Calculated properties

Calculations on Sr5Pd2Ag (Fmmm, #69) with HSE06 hybrid DFT yield an average DOS within approximately ±0.4 eV of the Fermi level of 0.514 states/eV per atom.
With GAM, we obtain for Ag_{Zn} in ZnMn3O7 (R-3, #148) (1 in 4) (remark: not the ground state) a total magnetic moment per cell of 35 μ_B and a largest single-site spin moment (m_max) of 3.077 μ_B.
With BEEF-vdW, we obtain for Mg_{Si} (q = 0) in Mg2Rh2Si (P4/mbm, #127) (40-atom cell, from the pure elements) (remark: doubtful: it includes the strain energy of another functional's geometry) an E_f of 1.23 eV.
With HSE06 hybrid DFT, we obtain for Sr2ZnPAs (P21/m, #11) a calculated Eg of 1.15 eV.
With HSE06 hybrid DFT, we obtain for the (11-20) surface of Ba2NiZn (R3m) (8.7 Å film) (remark: doubtful: it includes the strain energy of another functional's geometry) a surface energy per unit area of 0.43 J/m².
Calculations on Y3Ir (Pnma, #62) with r2SCAN+SOC yield a calculated Eg of 0.00 eV. In the lab, Y3Ir (Pnma) shows a band gap of 0 eV (metallic, no gap).
Calculations on Zr4AsN2S (P-6m2, #187) with DFT-LDA yield an average DOS within approximately ±0.2 eV of the Fermi level of 0.384 states/eV per atom.
Calculations on Se_{S} in Cd2Hg2STe3 (R3m, #160) (1 in 4) with r2SCAN meta-GGA yield a lattice parameter a of 4.549 Å, a c-axis length of 44.37 Å, an average distance from the impurity site to the 4 nearest atoms of 2.743 Å and a relative change in mean atomic volume of 0.714 %.
With r2SCAN+D3(BJ)-ATM, we obtain for the (010) surface of RuAgO4 (P-1) (14.4 Å film) (remark: doubtful: it includes the strain energy of another functional's geometry) a surface energy per unit area of 0.51 J/m².
With mTASK, we obtain for B_{Fe} (q = 0) in calcite-type FeBO3 (40-atom cell) a total magnetic moment per cell of 5 μ_B and a largest single-site spin moment (m_max) of 4.318 μ_B.
Calculations on a sheet of BaBi2O4 (C2/m) (2 layers) with rVV10 yield a cleavage energy Ecl of 0.46 J/m².
With DFT (PBEsol), we obtain for Pt3Pd2Cu (P-3m1, #164) an average DOS within approximately ±0.2 eV of the Fermi level of 1.510 states/eV per atom.
Calculations on Ti4NiPt3Ge4 (P-43m, #215) with HSE06 hybrid DFT yield a bulk elastic modulus of 171 GPa.
With r2SCAN meta-GGA, we obtain for V_{Zn} (q = 0) (site 4 of 5) in Zn8S4Se3Te (Pmm2, #25) (32-atom cell) (remark: doubtful: the moment doesn't fit the electron count, so bands are partly filled on this k-mesh) a total magnetic moment per cell of 1.449 μ_B and a largest single-site spin moment (m_max) of 0.309 μ_B.
With r2SCAN+rVV10, we obtain for Ag substituting for Au in Rh3AuZn4 (Pmmm) (1 in 4) an energy of substitution of 0.35 eV.
Calculations on V_{Ti} (q = 0) (site 2 of 2) in Ti3InS6 (P-3m1, #164) (30-atom cell) with PBEsol+DMFT (remark: doubtful: differences from other cells or methods may come from unequal k-meshes, smearings or other settings) yield a max. long-lived d moment (PM state) of 0.108 μ_B and a max. d-shell μ_inst of 1.481 μ_B.
With HSE06 hybrid DFT, we obtain for a (0001)-oriented hexagonal LaBr3 surface (20.0 Å film) a calculated minimum direct band gap of 4.640 eV. In experiments on bulk LaBr3 (P63/m), the band gap is 5.9 eV.
Calculations on Ag3Al5 (P4/mmm, #123) with EAM (force field) yield a second-order elastic constant C44 of 35.72 GPa, a Voigt-Reuss-Hill Poisson ratio ν_VRH of 0.356, a longitudinal wave velocity of the polycrystalline aggregate of 4.706 km/s, a transverse sound velocity vt of the polycrystalline aggregate of 2.228 km/s and a Debye temperature derived from elastic moduli of 291.8 K.
Calculations on Al_{Sn} (site 4 of 4) in Au2InSn3 (P-6m2, #187) (1 in 18) with r2SCAN+D3(BJ)-ATM (remark: doubtful) yield an energy of substitution of -0.03 eV.
Calculations on Ga_{Si} (site 8 of 10) in SnSi5 (P1, #1) (1 in 30) with r2SCAN meta-GGA yield an energy of substitution of 0.25 eV.
Calculations on As_{P} (q = 0) (site 2 of 2) in La6As2P3Se (P-1, #2) (36-atom cell) with r2SCAN meta-GGA yield an average DOS within approximately ±0.4 eV of the Fermi level of 0.223 states/eV per atom.
Calculations on Ta_{Zr} (site 2 of 2) in ScHfZr2 (Pnma, #62) (1 in 16) with r2SCAN+rVV10+SOC (remark: doubtful: it includes the strain energy of another functional's geometry) yield an energy of substitution of 0.60 eV.
With rev-vdW-DF2, we obtain for HfTi4N4 (I4/m) (remark: doubtful: it includes the strain energy of another functional's geometry) a ΔHf of -1.80 eV per atom.
Calculations on a (001)-oriented Ni2PtF8 surface (C2/m, #12) (8.3 Å film) with HISS (remark: not the ground state) yield an electron affinity χ of 4.59 eV.